crystal & symmetry & case & method & remark & result & measured \\
\hline
HfSn$_{2}$PtS$_{8}$ & C2/m & - & DFT-HSE06 & - & calculated E$_{g}$ 1.59 eV & - \\
Nb$_{3}$Co$_{3}$GeSi$_{2}$ & P-6 & - & PET-OMat-S (machine-learned potential) & without LO-TO splitting & maximum zone-center phonon frequency (no LO-TO splitting) 408 1/cm & - \\
Mg$_{2}$GaAl$_{3}$O$_{8}$ & R3m & +2.4% isotropic strain within the (10-10) plane & DFT-HSE06 & - & calculated direct band gap 4.983 eV; m$_{h}$* (harmonic average over directions) 1.456 m_0; strain energy per atom 12.56 meV/atom; mean in-plane stress σ$_{∥}$ (positive = tensile) 8.702 GPa & - \\
CO$_{2}$ & P4$_{2}$/mnm & pressure: 1 GPa & DFT (LDA) & - & lowest Γ-point phonon frequency excluding acoustic modes (imaginary reported as negative) 144.1 1/cm & - \\
C$_{6}$H$_{4}$ClNO$_{2}$ & P1 & - & r2SCAN+D3(BJ) & - & lattice constant a 3.646 Å; b-axis length 6.897 Å; lattice constant c 6.988 Å; density ρ 1.723 g/cm^3; average nearest-neighbor distance ⟨d$_{NN}$⟩ 1.204 Å; shortest bond length from H to its first coordination sphere 1.048 Å & a = 3.678, b = 6.937, c = 7.037 Å (single crystal, 90 K, single-crystal X-ray diffraction, on the paper's own axes) \\
LuMgSn$_{2}$ & P4/nmm & - & PET-OMAD-S (machine-learned potential) & - & c$_{44}$ 34.16 GPa; Poisson's ratio ν$_{H}$ in the Hill approximation 0.296; speed of sound (longitudinal, polycrystalline) 3.477 km/s; v$_{t}$ (polycrystal) 1.873 km/s; Debye temperature Θ$_{D}$ from the average sound velocity 216.8 K & - \\
Ba$_{4}$Fe & Pm-3m & - & HISS & - & V/N 56.5 Å³/atom & - \\
RbCN & Pmmn & - & DFT-PBEsol & - & calculated direct band gap 5.274 eV & - \\